Simulation summary

At the r2SCAN meta-GGA level, Mo substituting for Au in Nb3Au2 (I4/mmm) (1 in 10) shows an a-axis length of 3.389 Å, a cell length c of 15.40 Å, a ⟨dNN⟩ (dopant site, 14-fold coordination) of 3.020 Å and a change in average atomic volume of -0.092 %.

At the r2SCAN meta-GGA level, Al3PtCo2 (P2/m) shows an a-axis length of 3.984 Å, a unit-cell edge length b of 3.139 Å, a cell length c of 6.262 Å, a crystal density of 8.809 g/cm³, a mean nearest-neighbour distance of 2.479 Å and an average distance d_avg from Pt to the 14 nearest atoms of 2.718 Å.

According to r2SCAN meta-GGA, an O substitutional on N (ON) (next to 6 Hf) in ZrHf3CN2 (R3m) (1 out of 8) has an a-axis length of 3.235 Å, a cell length c of 31.80 Å, a ⟨dNN⟩ (dopant site, 6-fold coordination) of 2.320 Å and a change in average atomic volume of -0.104 %.

According to HSE06 hybrid DFT, Bi3O5 (P-1) has an a-axis length of 5.762 Å, a unit-cell edge length b of 6.694 Å and a cell length c of 8.082 Å.

At the r2SCAN meta-GGA level, a Pb substitutional on Tl (PbTl) in TlNaO (Pmmn) (1 out of 8) shows an a-axis length of 3.458 Å, a unit-cell edge length b of 4.473 Å, a cell length c of 7.929 Å, a ⟨dNN⟩ (dopant site, 2-fold coordination) of 2.220 Å and a change in average atomic volume of 1.014 %.

According to r2SCAN meta-GGA, VMg6CaO8 (P4/mmm) has an a-axis length of 4.331 Å and a cell length c of 8.576 Å.

According to r2SCAN meta-GGA, CoNbTa (Fmmm) has an a-axis length of 4.987 Å, a unit-cell edge length b of 8.476 Å, a cell length c of 8.717 Å, a crystal density of 12.00 g/cm³, a mean nearest-neighbour distance of 2.565 Å and a minimum interatomic distance of 2.494 Å.

At the r2SCAN meta-GGA level, a Sn substitutional on Sb (SnSb) in AlGaSb2 (I-42d) (1 out of 16) shows an a-axis length of 6.142 Å, a cell length c of 12.38 Å, a ⟨dNN⟩ (dopant site, 4-fold coordination) of 2.646 Å and a change in average atomic volume of 0.083 %.

At the r2SCAN meta-GGA level, a Cd substitutional on Ru (CdRu) in marcasite-type RuN2 (1 out of 8) shows an a-axis length of 4.049 Å, a unit-cell edge length b of 4.935 Å, a cell length c of 2.804 Å, a ⟨dNN⟩ (dopant site, 6-fold coordination) of 2.270 Å and a change in average atomic volume of 3.999 %.

According to r2SCAN meta-GGA, Ca3SbBr3 (Pm-3m) has an a-axis length of 6.101 Å.

According to r2SCAN meta-GGA, InBi (I4/m) has an a-axis length of 12.16 Å, a cell length c of 3.282 Å, a crystal density of 8.862 g/cm³, a mean nearest-neighbour distance of 3.176 Å and a minimum interatomic distance of 3.176 Å.

At the r2SCAN meta-GGA level, Sn3CuAu4 (P-6m2) shows an a-axis length of 4.161 Å and a cell length c of 11.47 Å.

Measurements on CeMnSi (P4/nmm) find a = 4.124, c = 7.329 Å (powder X-ray diffraction). According to r2SCAN meta-GGA, CeMnSi (P4/nmm) has an a-axis length of 4.150 Å and a cell length c of 6.435 Å.

According to r2SCAN meta-GGA, SnSr4P (P4/mmm) has an a-axis length of 5.392 Å and a cell length c of 7.644 Å.

At the DFT (PBEsol) level, a B substitutional on C (BC) in TaC (I4/mmm) (-1.6% biaxial strain in the (001) plane, 1/16 doping) shows an a-axis length of 3.092 Å, a cell length c of 4.477 Å, a ⟨dNN⟩ (dopant site, 6-fold coordination) of 2.213 Å and a change in average atomic volume of 0.328 %.

At the HSE06 hybrid DFT level, an As substitutional on N (AsN) in Ba3NF3 (P21/m) (1 out of 4) shows an a-axis length of 7.742 Å, a unit-cell edge length b of 4.164 Å, a cell length c of 10.73 Å, a ⟨dNN⟩ (dopant site, 6-fold coordination) of 3.072 Å and a change in average atomic volume of 5.894 %.

At the r2SCAN meta-GGA level, Al substituting for B (site 3 of 3) in Ti2B3 (C2/c) (1 in 30) shows an a-axis length of 3.255 Å, a unit-cell edge length b of 19.17 Å, a cell length c of 3.061 Å, a ⟨dNN⟩ (dopant site, 2-fold coordination) of 2.034 Å and a change in average atomic volume of 2.408 %.

According to r2SCAN meta-GGA, Ta substituting for Zr in LaZrSi (P4/nmm) (1 in 8) has an a-axis length of 4.297 Å, a cell length c of 8.051 Å, a ⟨dNN⟩ (dopant site, 8-fold coordination) of 2.872 Å and a change in average atomic volume of -1.365 %.

At the r2SCAN meta-GGA level, a C substitutional on N (CN) (site 3 of 5) in Ti3ZrHfN5 (R3m) (with 20% carbon) shows an a-axis length of 3.105 Å, a cell length c of 38.02 Å, a ⟨dNN⟩ (dopant site, 6-fold coordination) of 2.159 Å and a change in average atomic volume of 1.353 %.

At the r2SCAN meta-GGA level, V3CaO8 (C2/m) shows an a-axis length of 8.500 Å, a unit-cell edge length b of 5.574 Å, a cell length c of 6.736 Å, a crystal density of 3.339 g/cm³, a mean nearest-neighbour distance of 1.774 Å and an angle β between the conventional lattice vectors a and c of 90.00 deg.

According to r2SCAN+rVV10, Ta substituting for Mo (site 2 of 3) in Mo3S5Se (P3m1) (1 in 12) has an a-axis length of 3.216 Å, a cell length c of 18.49 Å, a ⟨dNN⟩ (dopant site, 6-fold coordination) of 2.433 Å and a change in average atomic volume of -0.205 %.

According to r2SCAN meta-GGA, Ag substituting for Sn in SnGe3SeTe3 (Pm) (1 in 4) has an a-axis length of 7.231 Å, a unit-cell edge length b of 4.150 Å, a cell length c of 7.848 Å, a ⟨dNN⟩ (dopant site, 6-fold coordination) of 3.086 Å and a change in average atomic volume of -2.119 %.

At the DFT (PBEsol) level, Hg3CdSTe3 (Amm2) shows an a-axis length of 4.489 Å, a unit-cell edge length b of 8.990 Å, a cell length c of 12.71 Å, a crystal density of 7.309 g/cm³, a mean nearest-neighbour distance of 2.686 Å and an average distance d_avg from Hg to the 4 nearest atoms of 2.763 Å.

At the r2SCAN meta-GGA level, Hg11LiSe6Te6 (Cm) (two dopants in close proximity) shows an a-axis length of 7.764 Å, a unit-cell edge length b of 13.44 Å, a cell length c of 29.39 Å and a shortest Li–Li distance of 4.213 Å.

At the r2SCAN meta-GGA level, InZnF5 (C2/c) shows an a-axis length of 8.702 Å, a unit-cell edge length b of 6.498 Å and a cell length c of 7.307 Å.

At the r2SCAN meta-GGA level, an Au substitutional on Pd (AuPd) (4-fold site) in AgPd3La2P4 (C222) (1 out of 9) shows an a-axis length of 6.186 Å, a unit-cell edge length b of 6.203 Å, a cell length c of 9.718 Å, a ⟨dNN⟩ (dopant site, 4-fold coordination) of 2.642 Å and a change in average atomic volume of 0.895 %.

According to r2SCAN meta-GGA, IrThSi3 (I4mm) has an a-axis length of 4.268 Å, a cell length c of 9.723 Å, a crystal density of 9.537 g/cm³, a mean nearest-neighbour distance of 2.528 Å and a minimum interatomic distance of 2.377 Å.

According to HSE06 hybrid DFT, a sheet of CaPb2O2Cl2 has an a-axis length of 3.860 Å, a unit-cell edge length b of 12.81 Å and a thickness excluding van der Waals radii of 3.757 Å.

At the r2SCAN meta-GGA level, Ga2MoTi2 (P4/mbm) shows an a-axis length of 6.769 Å, a cell length c of 3.416 Å, a crystal density of 7.025 g/cm³, a mean nearest-neighbour distance of 2.522 Å and a minimum interatomic distance of 2.436 Å.

At the r2SCAN meta-GGA level, Sn2HfSc3C2 (P3m1) shows an a-axis length of 3.363 Å and a cell length c of 14.68 Å.

According to r2SCAN meta-GGA, a Cl substitutional on O (ClO) (site 3 of 4) in GaIn3Cu4O8 (P2/m) (1 out of 16) has an a-axis length of 5.665 Å, a unit-cell edge length b of 3.267 Å, a cell length c of 11.61 Å, a ⟨dNN⟩ at the dopant site of 2.176 Å and a change in average atomic volume of 3.559 %.

At the r2SCAN meta-GGA level, Ti substituting for Ta (next to 2 Mo, 2 Ta and 4 W) in Ta3W3Mo2 (Amm2) (1 in 12) shows an a-axis length of 4.526 Å, a unit-cell edge length b of 9.056 Å, a cell length c of 6.400 Å, a ⟨dNN⟩ (dopant site, 8-fold coordination) of 2.767 Å and a change in average atomic volume of -0.363 %.